{"compound": "Hf1 S6 Sr2 Zr1", "space_group": "#164", "method": "SevenNet-0 (machine-learned potential)", "lowest zone-center optical phonon frequency (negative if imaginary) [cm-1]": -127.2}
{"compound": "Si3As4", "space_group": "P31c", "system": "-1.2% biaxial strain in the (0001) plane", "method": "PBEsol", "calculated Eg [eV]": 0.29}
{"compound": "1T-TiSe2", "space_group": "P-3m1", "method": "PBE+D3(BJ)", "theoretical density [g/cm^3]": 5.546, "mean NN distance [angstrom]": 2.542, "lattice parameter a [angstrom]": 3.482, "unit-cell parameter c [angstrom]": 5.871, "mean Ti-site bond distance (CN = 6) [angstrom]": 2.542, "measured": "density = 5.26 g/cm³ (hexagonal), a = 3.53 Å (hexagonal)"}
{"compound": "La1 Nb1 O6 Pb2", "space_group": "#38", "method": "PBE", "volume per atom [Å³ per atom]": 18.7}
{"compound": "S1 Se1 Zn2", "space_group": "#31", "method": "r²SCAN", "low-frequency dielectric constant": 8.9}
{"compound": "B1 Ga1 P1 Sb1", "space_group": "#25", "method": "WC", "density of states within about 0.2 eV of the Fermi energy [states/eV per atom]": 0.306, "average vF [10⁵ m/s]": 8.019}
{"compound": "Se5 Te1", "space_group": "#5", "method": "LDA", "remark": "doubtful: the gap is so narrow that the bands may be inverted", "reciprocal of the direction-averaged inverse hole effective mass [m_e]": 0.178}
{"compound": "IrPdNi2Ge4", "space_group": "Pm", "method": "WC", "remark": "doubtful: the average over energy may be far from the value at the Fermi level itself, and can even change the other way", "density of states within about 0.2 eV of the Fermi energy [states/eV per atom]": 0.327}
{"compound": "Mg1 O4 Zn3", "space_group": "#38", "system": "under uniaxial strain of -0.8% in the [010] direction", "method": "HSE06@PBE", "calculated Eg [eV]": 2.98, "measured": "Mg1 O4 Zn3 (alloy, P63mc): band gap = 3.83 eV (film, optical absorption)"}
{"compound": "C1 Mo1 N3 Ta1 V2", "space_group": "#156", "system": "+2.4% biaxial strain parallel to (0001)", "method": "r²SCAN", "DOS at EF [states/eV per atom]": 0.274, "energy difference ΔE with respect to the unstrained lattice [meV per atom]": 22.29, "average in-plane stress (tensile positive) [GPa]": 14.82}
{"compound": "Heusler FeCo₂Ge", "system": "under 5 GPa pressure", "method": "PBE", "average vF [10⁵ m/s]": 2.731, "max. atomic spin moment ms [μB]": 2.809}
{"compound": "Al1 Ga2 N3", "space_group": "#36", "system": "-0.8% biaxial strain parallel to (001)", "method": "PBEsol", "maximum first-shell bond length around aluminum [angstrom]": 1.895, "strain perpendicular to the (001) plane [%]": 0.399}
{"compound": "N5 Nb3 Ta1 V1", "space_group": "#8", "system": "-2.4% biaxial strain parallel to (001)", "method": "PBE", "density of states within about 0.2 eV of the Fermi energy [states/eV per atom]": 0.135}
{"compound": "Ba3MnPtO6", "space_group": "R-3c", "method": "PBE+U", "formation energy [eV per atom]": -2.42}
{"compound": "Hf1 O8 Si1 Zr2", "space_group": "#12", "method": "HSE06", "calculated direct gap Eg,dir [eV]": 4.118}
{"compound": "Nb1 S1 Se3 W1", "space_group": "#156", "method": "r²SCAN+rVV10", "density of states within about 0.2 eV of the Fermi energy [states/eV per atom]": 0.472}